First-principles data

Compound  Space group  System  Theory  Remark  Result  experimental value
Sn<sub>4</sub>Si<sub>4</sub>C<sub>5</sub>Ge<sub>3</sub>  Pm  substitutional N impurity at the C site (next to 2 Si and 2 Sn), 1/10 substitution  r2SCAN  -  energy of substitution -0.6 eV  -
RuCoNi(11-20) slab  P3m1  film 3.8 angstroms in thickness  r2SCAN  doubtful: it includes the strain energy of another functional's geometry  γ<sub>surf</sub> 2.5 J m⁻²  -
β-Si<sub>3</sub>N<sub>4</sub>  -  substitutional O impurity at the N site (site 1 of 2), 1/16 substitution  vdW-DF-cx  doubtful  total magnetic moment per cell 0.099 μB; highest spin magnetic moment among all atomic sites 0.009 μB  -
omega-phase Zr(0001) slab  -  film 11.5 angstroms in thickness  PBE  -  vacuum work function 3.3 eV  Zr (P63/mmc): work function = 4.05 eV (photoelectric measurement)
ordered Cd<sub>0.5</sub>Zn<sub>0.5</sub>Te(11-20) slab  P3m1  film 4.5 angstroms in thickness  PBE  -  IP 5.6 eV  -
tetragonal WO<sub>3</sub>(100) slab  P4/ncc  film 13.2 angstroms in thickness  PBE  -  CBM depth below vacuum 7.5 eV  WO3 (P21/c): electron affinity = 6.4 eV
V<sub>2</sub>NbTa<sub>2</sub>C<sub>5</sub>(001) slab  Immm  film 7.7 angstroms in thickness  PBEsol  -  vacuum work function 4.2 eV  -
ScTaO<sub>4</sub>  P2<sub>1</sub>  -  PBE  -  electron effective mass m* 1.98 mₑ  -